We ran SevenNet-l3i5 (machine-learned potential) on MnNbVO6 (P1) and found that its cell volume per atom is 14.9 Å^3/atom. When wurtzite magnesium telluride (-1% strain applied along the [11-20] axis) is calculated with LDA, the strain-induced change in total energy is 0.343 meV/atom and the tension-positive uniaxial stress is -0.341 GPa. When ordered Ca0.25Sr0.75S (P4/mmm) (-1.5% (100) biaxial strain) is calculated with r2SCAN+D3(BJ)-ATM, the cell volume per atom is 25.6 Å^3/atom. We ran EV93 on CaBiS2Cl (C2/m) and found that its electron effective mass is 0.47 mₑ. We ran PBEsol on RbCsI2O6 (Pm) and found that its cell volume per atom is 18.8 Å^3/atom. When Fe2Zn2OSe3 (C222) (lattice parameters set to Fe2Zn2OTe3 values) is calculated with HISS (remark: doubtful: it relaxed to a cell whose proportions differ from the given one's by over 8%), the computed band gap is 2.30 eV. We ran HSE12 on YPd2Al (P6_3/mmc) (at a pressure of 12 GPa) (remark: without LO-TO splitting) and found that its ω_max(Γ) is 326 cm⁻¹. When MgZrIrCo (F-43m) is calculated with HSE06, the computed band gap is 0.00 eV. We ran DD-RSH-CAM on Li7O2Cl3 (I4/mmm) (lattice parameters set to Li7O2Br3 values) and found that its computed min. direct gap is 8.442 eV. When CoFePt2 (I-4m2) is calculated with AM05 (remark: not the ground state), the formation energy is -0.04 eV atom⁻¹. We ran r2SCAN+D3(BJ) on KLaSi2O6 (Fm-3m) and found that its cell volume per atom is 9.7 Å^3/atom. When Cd2Hg2S3Se (Pmm2) is calculated with PBEsol, the frequency of the lowest Γ-point optical mode (negative values denote imaginary frequencies) is 24.79 cm⁻¹, the mean phonon thermal conductivity κph at a temperature of 300 K is 1.616 W/m-K and the orientation-averaged phonon thermal conductivity at 300 K for isotopically pure material is 1.630 W/m-K. When elemental fluorine (P2_1/c) is calculated with PBEsol0, the computed min. direct gap is 6.460 eV. When Zr6MoSn (Pm-3) is calculated with PET-MAD-S 1.6 (machine-learned potential), the cell volume per atom is 21.7 Å^3/atom. When ordered Sc0.5Al0.5N (P4/mmm) (at a pressure of 8 GPa) is calculated with r2SCAN, the unit cell dimension a is 3.017 Å, the c lattice constant is 4.277 Å, the theoretical density is 4.263 g/cc, the average distance from each atom to its closest neighbor is 2.133 Å, the min. Sc–1NN distance is 2.133 Å and the distance from scandium to the furthest atom in its first coordination sphere is 2.139 Å. We ran r2SCAN on Ti2PdAl3 (R-3m) and found that its total magnetic moment per atom is 0.39 μ_B/atom. We ran AM05 on K2C4N4IBr (C2/m) (remark: doubtful) and found that its electron effective mass is 1.37 mₑ. When CrC (Fm-3m) (+0.8% biaxial strain in the (110) plane) is calculated with WC, the DOS near EF (about ±0.2 eV) is 1.014 states/eV per atom, the ⟨vF⟩ is 2.441 10⁵ m/s, the electron spin polarization in an energy window around EF is 53.22 % and the largest atomic spin magnetic moment is 1.412 Bohr magnetons. We ran HSE06 on Ti3Si4 (I4/mmm) (lattice parameters set to W3Si4 values) and found that its DOS near EF (about ±0.2 eV) is 0.509 states/eV per atom. We ran PBEsol on ScInGa2N4 (R-3m) (-2.4% (0001) biaxial strain) and found that its strain-induced change in total energy is 19.81 meV/atom and its average in-plane stress (tensile positive) is -12.84 GPa. When gadolinium orthogallate (R-3c) is calculated with LDA+U, the largest atomic spin magnetic moment is 6.865 Bohr magnetons. We ran DD-r2SCANH on ordered Mg0.75Hg0.25S (P-43m) (-1.5% strain applied along the [001] axis) and found that its computed min. direct gap is 3.514 eV. When calcium monoaluminate (P6_322) is calculated with MS2, the electron effective mass is 0.44 mₑ. We ran BEEF-vdW on open-framework Si (Si24) (Cmcm) (+1.6% uniaxial strain along [010]) and found that its cell volume per atom is 22.1 Å^3/atom. Experimentally, unstrained Si (Fd-3m) has a volume of 20.02 Å³/atom (298 K, diffraction).